DFT results

Within DFT-PBEsol, tantalum phosphide [I4$_{1}$md] (+0.8% biaxial strain in the (001) plane) is found to have a volume of 16 Å³ per atom.
VTiGe [I4/mmm] was studied in DFT-HSE06, where its calculated band gap equals 0.0 eV.
Within HISS, AlIn$_{3}$PAs$_{3}$ [R3m] (+3% uniaxial strain along [1-100]) (remark: without LO-TO splitting) is found to have a top optical phonon of 376 cm⁻¹.
Within SevenNet-l3i5 (machine-learned potential), copper zinc silicon sulfide [Pc] (+1.2% biaxial strain in the (100) plane) is found to have a volume of 19 Å³ per atom. In the lab, unstrained Cu2ZnSiS4 (Pmn21) shows a volume of 18.26 Å³/atom (296 K, diffraction).
Within DFT-PBEsol, PbCs$_{2}$ClI$_{2}$Br$_{3}$ [Fmm2] (remark: doubtful: the cell and its end members may not have kept one structure) is found to have an energy of mixing from Cs2PbClBr5 and Cs2PbClI5 in the I4mm structure of 1.928 meV/atom.
Within BEEF-vdW, inverse Heusler CoFe$_{2}$Ge is found to have an elastic Debye temperature of 442.1 K.
BaLaNi2As2 [P-3m1] was studied in TPSS, where its density of states within about 0.2 eV of the Fermi level equals 0.433 states/eV per atom.
Within vdW-DF3-opt1, Ga$_{3}$MgCa$_{2}$ [R-3m] (on the lattice of Ca2MgAl3) is found to have a density of states within about 0.2 eV of the Fermi level of 0.491 states/eV per atom.
WFe [Cmmm] was studied in optB88-vdW, where its density of states within about 0.2 eV of the Fermi level equals 1.153 states/eV per atom.
Within DFT-PBEsol, hexagonal gallium nitride (+1.2% uniaxial strain along [11-20]) is found to have an energy relative to the unstrained cell of 1.401 meV/atom and a uniaxial stress, positive in tension of 3.355 GPa.
Ga$_{2}$Cu$_{2}$CaLa [P-3m1] (on the lattice of SrCaCu2Ga2) was studied in DFT-r2SCAN, where its resistivity times mean free path, ρλ (along c) equals 16.58 10⁻¹⁶ Ω m².
YCuSnS3 [P21/m] was studied in DFT-HSE06 (remark: without LO-TO splitting), where its top optical phonon equals 301 cm⁻¹.